First-principles data

L10 AuCu; PBEsol; volume: 14 Å³ per atom [measured: volume 14.39 Å³/atom (diffraction)]
Ta4Pt2CoNiCu4Al4 (I-42m); PBEsol; volume: 14 Å³ per atom
Ag3SbO4 (No. 218); vdW-DF3-opt1; volume: 15 Å³ per atom
In2S (P21/m); HSE06; volume: 25 Å³ per atom
Bi4O4TeS (Cmmm); r2SCAN; volume: 19 Å³ per atom
Zr2MoSi2 (P4/mbm); PET-MAD-S 1.6 (machine-learned potential); volume: 17 Å³ per atom
BaAl2O4 (P6322); SOGGA11; volume: 16 Å³ per atom [measured: volume 14.88 Å³/atom (diffraction)]
HgZnSe2 (I-42d); HSE12s; volume: 26 Å³ per atom
Co2Pt3Cu (P4/mmm); EAM (force field); volume: 13 Å³ per atom
Cu3AuAg2Zn8 (No. 6); PET-OMat-S (machine-learned potential); volume: 15 Å³ per atom
Nb2VB6 (No. 166); SevenNet-l3i5 (machine-learned potential); volume: 9 Å³ per atom
Au5Cu2Ni2 (No. 44); PBEsol; volume: 14 Å³ per atom
ordered GeS0.2Se0.6Te0.2 (No. 160); PBEsol; volume: 22 Å³ per atom
NbS2H (No. 160); rev-vdW-DF2; volume: 15 Å³ per atom
HfTi4MoN6 (No. 12); r2SCAN; volume: 10 Å³ per atom
Ag2In4BiSbTe4 (No. 21); r2SCAN+SOC; volume: 35 Å³ per atom